{"formula": "K3Cd2SbO6", "sg": "C2/m", "xc": "HSE06", "calculated band gap [eV]": 3.32}
{"formula": "Li2TiTeO6", "sg": "Pnn2", "xc": "r2SCAN", "calculated Kane energy at the minimum direct band gap [eV]": 0.03}
{"formula": "ScAu₂", "sg": "I4/mmm", "xc": "r2SCAN", "median-to-maximum ratio of the plasma frequencies along the three principal axes": 1, "solar absorptivity of a planar surface [%]": 51, "visible light transmittance of a film 10 nm thick [%]": 20, "−Re(ε)/Im(ε) at a wavelength of 633 nm": 0.00, "R(633 nm) [%]": 48, "polarization contrast in reflectance at 633 nm [points]": 4}
{"formula": "SrCdBi₂", "sg": "I4/mmm", "xc": "G₀W₀@r²SCAN", "band narrowing at E_F from r2SCAN to G0W0 [%]": -5, "occupied quasiparticle bandwidth from one-shot GW on r2SCAN [eV]": 5.40, "quasiparticle renormalization factor Z at E_F from G₀W₀ on top of r²SCAN": 0.719}
{"formula": "Ba₂As₂O₇", "sg": "P1̄", "xc": "r2SCAN", "remark": "with a line 94% as strong at 258 cm⁻¹", "frequency of the most intense Raman mode in the 120–400 cm⁻¹ range [cm^-1]": 268}
{"formula": "Mg₂Sn₂AsP₃", "sg": "C2", "xc": "r²SCANh", "remark": "without LO-TO splitting", "top zone-centre optical mode [cm^-1]": 362}
{"formula": "Ni₃RhAl₄", "sg": "P4/mmm", "xc": "r2SCAN", "calculated density [g cm⁻³]": 6.63, "energy relative to competing phases [meV per atom]": 12, "atomization energy per atom [eV/atom]": 5.00, "total DOS at the Fermi energy [per eV per atom]": 0.33}
{"formula": "NaNi4(CO3)3(OH)3·3H2O", "sg": "P63", "xc": "derived from displacements and Berry phases for the dielectric response (r²SCAN+U)", "mean wavenumber of the polar vibrational modes [cm^-1]": 188}
{"formula": "BaZnOTe", "sg": "P3m1", "xc": "r2SCAN", "total magnetic moment per atom [μB/atom]": 0.00}
{"formula": "Zr3SiO8", "sg": "I-42m", "xc": "LDA", "calculated density [g cm⁻³]": 5.74, "energy relative to competing phases [meV per atom]": 33}
{"formula": "Sr₂Pb₂CuFeO₆", "sg": "Pnc2", "xc": "Boltzmann equation in r²SCAN+U", "remark": "without scattering by spins", "ratio of maximum to minimum directional lattice thermal conductivity at 300 K from the Boltzmann transport equation with r2SCAN+U": 1.53, "lattice thermal conductivity along the least conductive direction at 300 K (BTE, r2SCAN+U) [W/m-K]": 1.36, "isotropically averaged lattice contribution to the thermal conductivity at 300 K (DFT+U, r2SCAN functional) [W/m-K]": 1.77}
{"formula": "D03-ordered Fe₃Co", "xc": "r2SCAN", "total magnetic moment per atom [μB/atom]": 2.43, "lab value": "Fe0.75Co0.25 (alloy, Im-3m): saturation moment per atom 2.45 μB (magnetization)"}
{"formula": "CsYZnTe3", "sg": "Cmcm", "xc": "ensemble Monte Carlo (on r²SCAN's valleys corrected by HSE06)", "remark": "with couplings borrowed from higher states", "transient electron drift velocity averaged over the initial 50 nm at 100 kV/cm [10⁷ cm/s]": 1.05, "electron drift velocity at 100 kV/cm [10⁷ cm/s]": 0.90}
{"formula": "Ca₆ZrO₈", "sg": "Fm3̄m", "xc": "r2SCAN", "volume [Å³/atom]": 14.5}
{"formula": "Sm₂(CN₂)₃", "sg": "R3̄c", "xc": "HSE06", "remark": "4f moments left out", "total magnetic moment per atom [μB/atom]": 0.00}
{"formula": "BaZrSi3O9", "sg": "P-6c2", "xc": "r2SCAN", "κ_lat along the a axis at 300 K from the phonon Boltzmann equation in r2SCAN [W/m-K]": 2.25, "lattice thermal conductivity along the b axis at 300 K (BTE, r2SCAN) [W/m-K]": 2.25, "κ_L along c at 300 K (r2SCAN-BTE) [W/m-K]": 3.42, "phonon mean free path at 50% cumulative lattice thermal conductivity at 300 K (BTE, r2SCAN) [nm]": 19.0, "average LTC at 300 K excluding isotope scattering, from r2SCAN Boltzmann transport calculations [W/m-K]": 2.68, "Γ_4ph/Γ_total of heat-carrying phonons at 300 K (r2SCAN, BTE) [%]": 8.0}
{"formula": "MnNi15Zn4", "sg": "P4/mmm", "xc": "r2SCAN", "shear modulus μ [GPa]": 81, "Young's modulus [GPa]": 213}
{"formula": "MgGeAs₂", "sg": "I4̄2d", "xc": "r²SCAN's bands fitted to HSE06's (with spin-orbit coupling)", "electronic band gap used (HSE06 hybrid functional, spin-orbit effects included) [eV]": 1.50}
{"formula": "Ba₂Zr₇O₁₆", "sg": "R3̄", "case": "(123̄5) facet", "xc": "r2SCAN", "specific surface energy [J m-2]": 1.06}
{"formula": "Sc4RuAl3", "sg": "P4/mmm", "xc": "r2SCAN", "compression modulus [GPa]": 95}
{"formula": "Bi12TiO20", "sg": "I23", "xc": "r²SCAN+rVV10", "calculated band gap [eV]": 2.75, "lab value": "band gap 3.1 eV (sillenite, single crystal)"}
{"formula": "Ag₆Pb₃ZnFe₂S₁₂", "sg": "I4̄", "xc": "r2SCAN", "calculated density [g cm⁻³]": 5.30, "energy relative to competing phases [meV per atom]": 98, "atomization energy per atom [eV/atom]": 3.32, "total DOS at the Fermi energy [per eV per atom]": 0.19}
{"formula": "C15 LuCo₂", "xc": "r2SCAN", "volume [Å³/atom]": 14.6, "lab value": "volume 15.06 Å³/atom (diffraction)"}
{"formula": "TaNi₂", "sg": "I4/mmm", "xc": "r2SCAN", "calculated density [g cm⁻³]": 12.80, "energy relative to competing phases [meV per atom]": 4, "atomization energy per atom [eV/atom]": 6.07, "total DOS at the Fermi energy [per eV per atom]": 0.39}
{"formula": "RbAg₂AsS₄", "sg": "I222", "case": "(010) facet", "xc": "r²SCAN+rVV10", "specific surface energy [J m-2]": 0.29}
{"formula": "LaSnGe", "sg": "Cmcm", "xc": "r²SCAN+rVV10", "calculated density [g cm⁻³]": 6.75, "energy relative to competing phases [meV per atom]": 26, "atomization energy per atom [eV/atom]": 4.66, "total DOS at the Fermi energy [per eV per atom]": 0.46}
{"formula": "Zr₂Se₃", "sg": "R3̄", "xc": "r2SCAN", "ΔE_f [eV/atom]": -1.57}
{"formula": "BaSrNiWO₆", "sg": "F4̄3m", "case": "temperature: 300", "xc": "HSE06", "remark": "without scattering by spins", "largest principal value of the lattice thermal conductivity tensor at 300 K (HSE06, phonon BTE) [W/m-K]": 2.29, "average lattice thermal conductivity without isotope scattering at 300 K from the Boltzmann transport equation using HSE06 [W/m-K]": 2.30, "a-axis lattice thermal conductivity at 300 K (BTE, HSE06) [W/m-K]": 2.29, "κ_ph,b (300 K, HSE06 BTE) [W/m-K]": 2.29, "lattice thermal conductivity along the c axis at 300 K (BTE, HSE06) [W/m-K]": 2.29}
{"formula": "Pd₆Ag₃Sn", "sg": "C2/m", "case": "temperature: 300", "xc": "Boltzmann equation in r²SCAN", "remark": "without scattering by electrons; metallic, and in good metals electrons carry most of the heat; the lattice part leaves out scattering by electrons, so may be too high", "average κ_L (r2SCAN, 300 K) [W/m-K]": 3.86, "smallest principal value of the lattice thermal conductivity tensor at 300 K from the Boltzmann transport equation with r²SCAN [W/m-K]": 3.55, "ratio of largest to smallest principal lattice thermal conductivity at 300 K from the phonon Boltzmann equation at the r²SCAN level": 1.24}
{"formula": "gamma-TeO₂", "sg": "P2₁2₁2₁", "xc": "HSE06", "calculated band gap [eV]": 4.25, "lab value": "TeO2 (amorphous): optical gap 3.37 eV"}
{"formula": "BaBi₂O₆", "sg": "P3̄1m", "case": "gap: HSE06, wavelength: 589, thickness: 500", "xc": "r²SCAN with independent particles and HSE06's gap, where absorption reaches 1 per μm", "remark": "0.50 eV above the gap", "photon energy at which the absorption coefficient reaches 1 μm⁻¹ [eV]": 3.46}
{"formula": "α-Zn₂SiO₄", "xc": "r²SCAN with independent particles and HSE06's gap, at 589 nm", "Δn at 589 nm (for hν < direct E_g)": 0.020, "sub-direct-gap refractive index n(589 nm)": 1.69}